Simulation summary

| Formula | Space group | System | Functional | Remark | Result | measured |
|---|---|---|---|---|---|---|
| TiNbTa4C6 | C2/m, #12 | - | PET-OMAD-S (machine-learned potential) | - | formation energy -0.76 eV atom⁻¹ | - |
| Ga2Y2BN5 | Imm2, #44 | - | r²SCAN | without LO-TO splitting | top zone-centre optical mode 824 cm-1 | - |
| V4WFe | Cmmm, #65 | - | GGA-PBEsol | - | volume 12.8 Å3/atom | - |
| chalcopyrite cadmium tin diphosphide | I-42d, #122 | - | DD-RSH-CAM | - | calculated direct gap Eg,dir 1.124 eV | band gap = 1.16 eV (chalcopyrite, 300 K, direct, undoped) |
| YMg2Si2 | C2/m, #12 | - | HSE03 | - | calculated bandgap energy 0.00 eV | - |
| In2TeSe | R3m, #160 | - | rev-vdW-DF2 | - | min. optical phonon freq. at Γ (imag. as negative) 34.59 cm-1 | - |
| ScAu2Ga4 | R-3m, #166 | - | r²SCAN | - | DOS within ~0.2 eV of EF 0.270 states/eV per atom | - |
| Sc2Ni2Si | Immm, #71 | -2.25% biaxial strain in the (001) plane, other dimensions held | GGA-PBEsol | - | DOS within ~0.2 eV of EF 0.808 states/eV per atom; energy relative to the unstrained structure 17.56 meV atom⁻¹; mean in-plane normal stress in the tension-positive convention -8.777 GPa | - |
| CuC2N2S2 | P-1 | - | rVV10 | not the ground state | magnetization M 0.14 Bohr magnetons per atom | - |
| SrPdFeGe2 | F222, #22 | - | vdW-DF2 | - | volume 21.6 Å3/atom | - |
| HfZr2SiO8 | P-42m, #111 | - | GGA-PBEsol | - | volume 10.4 Å3/atom | - |
| Sc2TeS | R3m, #160 | - | BEEF-vdW | - | volume 21.4 Å3/atom | - |
| ZnTe | F-43m | +2.25% biaxial strain in the (111) plane, other dimensions held | DSH | - | calculated bandgap energy 2.12 eV | unstrained ZnTe (F-43m): band gap = 2.26 eV (bulk) |
| BeS | P-3m1 | -3% biaxial strain in the (0001) plane, other dimensions held | PBEsol+D3(BJ) | without LO-TO splitting | top zone-centre optical mode 667 cm-1 | - |
| Ti2Co | I4/mcm | on the lattice of Zr2Co | BEEF-vdW | - | min. optical phonon freq. at Γ (imag. as negative) -50.87 cm-1 | - |
| CsGaTe2 | C2/c, #15 | - | HSE | doubtful: it includes the strain energy of another functional's geometry | formation energy -0.85 eV atom⁻¹ | - |
| LiN3 | R-3m | - | GGA-PBEsol | without LO-TO splitting | top zone-centre optical mode 2239 cm-1 | LiN3 (C2/m): highest zone-centre phonon = 2092 cm⁻¹ (infrared-active asymmetric azide stretch) |
| MgCo3Al2 | P4/mmm, #123 | - | PET-OMat-S (machine-learned potential) | - | min. optical phonon freq. at Γ (imag. as negative) 149.4 cm-1 | - |
| Cs2Na2Mg4AsP3 | I4mm, #107 | - | GGA-PBEsol | - | bulk modulus 23 GPa | - |
| MgZn4Se2Te3 | R3m | - | rev-vdW-DF2 | - | mh* (harmonic average over directions) 0.223 m_0 | - |
| MnP-type tungsten monophosphide | Pnma, #62 | -2% biaxial strain in the (010) plane | PET-OMat-S (machine-learned potential) | - | volume 14.4 Å3/atom | unstrained WP (Pnma): volume = 14.39 Å³/atom (diffraction) |
| IrPTe | Pmn21, #31 | - | GGA-PBEsol | - | formation energy -0.50 eV atom⁻¹ | - |
| monochlorogermane | Cmc21, #36 | at 4.5 GPa | HSE06+D3 | without LO-TO splitting | top zone-centre optical mode 2290 cm-1 | - |
| La2SbAs | R-3m, #166 | - | PET-OMAD-S (machine-learned potential) | - | G_Hill 25.88 GPa; E_VRH 68.43 GPa; c11 94.59 GPa; c12 48.12 GPa; c13 50.95 GPa; c33 87.31 GPa | - |
| GaAl3N2Sb2 | P3m1 | - | LDA+SOC | - | DOS within ~0.2 eV of EF 0.241 states/eV per atom | - |
| Cd3S2Te | P3m1, #156 | - | GGA-PBEsol | without LO-TO splitting | top zone-centre optical mode 286 cm-1 | - |
| CaGa2Si2 | P-3m1, #164 | - | PET-OMat-S (machine-learned potential) | without LO-TO splitting | top zone-centre optical mode 290 cm-1 | - |
| HfNbMo6 | P4/mmm, #123 | - | PET-OMat-S (machine-learned potential) | - | bulk modulus 216 GPa | - |
| PdZn2 | P-3m1 | - | HSE | - | formation energy -0.36 eV atom⁻¹ | - |
| CaRuCuSi2 | I-4m2 | - | SCAN | - | volume 16.2 Å3/atom | - |
| BiP3 | R3, #146 | - | MN15-L | - | calculated direct gap Eg,dir 0.995 eV | - |
| PdCd2 | I4/mcm, #140 | - | GGA-PBEsol | - | formation energy -0.27 eV atom⁻¹ | - |